Calculated properties

crystal  space group  system  experiment  theory  result
AlCd2NaS4  I-42m  same cell size and shape as AgCd2AlS4  -  DFT (PBEsol)  min. optical phonon freq. at Γ (imag. as negative) 51.37 cm⁻¹; one-third of the trace of the high-frequency dielectric tensor 5.056; isotropically averaged refractive index n(λ → ∞) 2.248; birefringence Δn (n_e − n_o) 0.026
Cu2B2STe2Se  C2  -  -  DFT (PBEsol)  min. optical phonon freq. at Γ (imag. as negative) 54.41 cm⁻¹
AlGaN2  Cm  uniaxial strain ε = +0.75% along [100]  Al0.5Ga0.5N (alloy, P63mc): electronic permittivity 4.4 (film, in the basal plane, infrared ellipsometry)  DFT (r2SCAN)  min. optical phonon freq. at Γ (imag. as negative) 159.1 cm⁻¹; one-third of the trace of the high-frequency dielectric tensor 4.772; isotropically averaged refractive index n(λ → ∞) 2.184
HgMoN2  P63mc  -  -  PET-OMat-S (machine-learned potential)  min. optical phonon freq. at Γ (imag. as negative) -51.76 cm⁻¹
PtMo2Ti3  P4/mmm  P = 2 GPa  -  DFT (r2SCAN)  min. optical phonon freq. at Γ (imag. as negative) 66.91 cm⁻¹
NbNaRb2Se4  I-42m  -  -  DFT (r2SCAN)  min. optical phonon freq. at Γ (imag. as negative) 43.34 cm⁻¹
SnScMg2  P4/mmm  (001) plane strained biaxially by +2.4%  -  DFT (r2SCAN)  min. optical phonon freq. at Γ (imag. as negative) 139.0 cm⁻¹
Ga2Cu2ScCa  P-3m1  -  -  SevenNet-0 (machine-learned potential)  min. optical phonon freq. at Γ (imag. as negative) 77.34 cm⁻¹
Al3InP3As  Pm  -  -  hybrid DFT (HSE06)  min. optical phonon freq. at Γ (imag. as negative) 66.46 cm⁻¹
SnCoGe  F-43m  -  -  PET-OMat-S (machine-learned potential)  min. optical phonon freq. at Γ (imag. as negative) 152.6 cm⁻¹
ZnYAsS  R-3m  -  -  rVV10  min. optical phonon freq. at Γ (imag. as negative) 51.01 cm⁻¹
gadolinium orthovanadate  P4/nbm  uniaxial strain ε = -3% along [110]  -  HISS  min. optical phonon freq. at Γ (imag. as negative) 110.5 cm⁻¹
MgLa2HfO6  R-3  -  -  PET-OMAD-S+D3(BJ) (machine-learned potential)  min. optical phonon freq. at Γ (imag. as negative) 79.03 cm⁻¹
BaKAs  F-43m  -  -  PET-OMat-S+D3(BJ) (machine-learned potential)  min. optical phonon freq. at Γ (imag. as negative) 106.0 cm⁻¹; Tr(κ_L)/3 at room temperature 2.744 W/mK; mean κ_lat of the monoisotopic crystal at room temperature 2.750 W/mK
GeIn4STe6  P-3m1  same cell size and shape as GeSc4STe6  -  rVV10  min. optical phonon freq. at Γ (imag. as negative) -64.58 cm⁻¹
RuV3  Immm  -  -  DFT (r2SCAN)  min. optical phonon freq. at Γ (imag. as negative) 195.1 cm⁻¹
Cu2MgBa  R-3m  -  -  hybrid DFT (HSE06)  min. optical phonon freq. at Γ (imag. as negative) 62.04 cm⁻¹
ReCaF6  R-3  (11-20) plane strained biaxially by +2%  -  PET-OMat-S (machine-learned potential)  min. optical phonon freq. at Γ (imag. as negative) 27.23 cm⁻¹
GaPd4  Cmmm  -  -  DFT (r2SCAN)  min. optical phonon freq. at Γ (imag. as negative) 104.5 cm⁻¹
Cu3BaO4  Cmmm  uniaxial strain ε = +4.5% along [001]  -  DFT (r2SCAN)  min. optical phonon freq. at Γ (imag. as negative) 97.09 cm⁻¹
ZnLi2SiS4  I-42m  -  -  DFT (PBEsol)  min. optical phonon freq. at Γ (imag. as negative) 105.8 cm⁻¹; one-third of the trace of the high-frequency dielectric tensor 4.858; isotropically averaged refractive index n(λ → ∞) 2.204; birefringence Δn (n_e − n_o) -0.148
tetraarsenic triselenide  R-3m  P = 3 GPa  -  MACE-MPA-0+D3(BJ) (machine-learned potential)  min. optical phonon freq. at Γ (imag. as negative) 57.93 cm⁻¹
In3MgBa  I-4m2  +1% biaxial strain in (001), no Poisson relaxation  -  DFT (r2SCAN)  min. optical phonon freq. at Γ (imag. as negative) 46.02 cm⁻¹
InScY2N4  P4/mmm  (001) plane strained biaxially by -1.5%  -  DFT (r2SCAN)  min. optical phonon freq. at Γ (imag. as negative) -202.8 cm⁻¹